TiTe2 (titanium ditelluride) (P63mc), +4.5% isotropic strain within the (0001) plane; r²SCAN+D3(BJ); lattice parameter a: 3.932 Å; cell length c: 13.04 Å; ρ: 5.764 g cm⁻³; average nearest-neighbor distance ⟨dNN⟩: 2.793 Å; minimum first-shell distance around Te: 2.790 Å; longest Te bond length in the first coordination shell: 2.800 Å [experimental value: unstrained TiTe2 (P-3m1): density 6.28 g/cm³]
SrO2 (strontium peroxide) (C2/c), at 7.5 GPa; PBEsol; lattice parameter a: 7.288 Å; lattice parameter b: 3.452 Å; cell length c: 7.302 Å; ρ: 5.188 g cm⁻³; average nearest-neighbor distance ⟨dNN⟩: 1.810 Å; minimum first-shell distance around O: 1.476 Å [experimental value: SrO2 (tetragonal, I4/mmm) at ambient pressure: density 4.78 g/cm³ (298 K)]
L21 ZrPd2In; r²SCAN; lattice parameter a: 6.586 Å; ρ: 9.739 g cm⁻³; average nearest-neighbor distance ⟨dNN⟩: 2.852 Å [experimental value: a = 6.553 Å (polycrystal, powder X-ray diffraction)]
Te (R-3), at 0.5 GPa; HSE06; lattice parameter a: 12.26 Å; cell length c: 4.968 Å; ρ: 5.900 g cm⁻³; average nearest-neighbor distance ⟨dNN⟩: 2.792 Å; minimum first-shell distance around Te: 2.792 Å; longest Te bond length in the first coordination shell: 3.570 Å [experimental value: Te (hexagonal (trigonal symmetry), P3121) at ambient pressure: density 6.24 g/cm³ (298 K)]
Mg2CdZnO4 (Cm), +0.5% isotropic strain within the (001) plane; r²SCAN; lattice parameter a: 12.11 Å; lattice parameter b: 3.358 Å; cell length c: 5.766 Å; ρ: 4.670 g cm⁻³; average nearest-neighbor distance ⟨dNN⟩: 1.995 Å; minimum first-shell distance around Cd: 2.144 Å
HfZrAu2Al2 (Amm2); r²SCAN (remark: doubtful: the cells may differ in a second way, such as a distortion that only some of them made, so their differences needn't come from the stated change); lattice parameter a: 3.405 Å; lattice parameter b: 4.336 Å; cell length c: 7.505 Å; average nearest-neighbor distance ⟨dNN⟩: 2.663 Å
Al2PAs (Pmc21), ε_[100] = +1%, uniaxial; r²SCAN; lattice parameter a: 3.973 Å; lattice parameter b: 6.787 Å; cell length c: 6.453 Å; ρ: 3.051 g cm⁻³; average nearest-neighbor distance ⟨dNN⟩: 2.395 Å; minimum first-shell distance around P: 2.371 Å
CaYIr2Al (C2); PBEsol; lattice parameter a: 6.983 Å; lattice parameter b: 8.630 Å; cell length c: 3.997 Å; ρ: 9.083 g cm⁻³; average nearest-neighbor distance ⟨dNN⟩: 2.690 Å; average nearest-neighbor distance around Y (CN = 15): 3.261 Å
In2Se5S (P1), ε_[001] = -1%, uniaxial; r²SCAN+D3(BJ); lattice parameter a: 4.040 Å; lattice parameter b: 6.890 Å; cell length c: 8.819 Å; ρ: 4.885 g cm⁻³; average nearest-neighbor distance ⟨dNN⟩: 2.430 Å; minimum first-shell distance around In: 2.475 Å
AcInTe2 (P21/m); r²SCAN; lattice parameter a: 6.603 Å; lattice parameter b: 4.835 Å; cell length c: 9.158 Å; ρ: 7.223 g cm⁻³; average nearest-neighbor distance ⟨dNN⟩: 3.125 Å; ∠(a, c) of the conventional cell: 110.1 degrees
CdPtSn2O6 (Cmmm); r²SCAN; lattice parameter a: 7.491 Å; lattice parameter b: 10.35 Å; cell length c: 3.247 Å; ρ: 8.453 g cm⁻³; average nearest-neighbor distance ⟨dNN⟩: 2.066 Å; minimum first-shell distance around Sn: 2.074 Å
GaAlBP3 (P3m1), +1.5% biaxial strain in the (0001) plane; r²SCAN; lattice parameter a: 3.701 Å; cell length c: 9.042 Å; ρ: 3.103 g cm⁻³; average nearest-neighbor distance ⟨dNN⟩: 2.183 Å; minimum first-shell distance around P: 1.972 Å; longest P bond length in the first coordination shell: 2.348 Å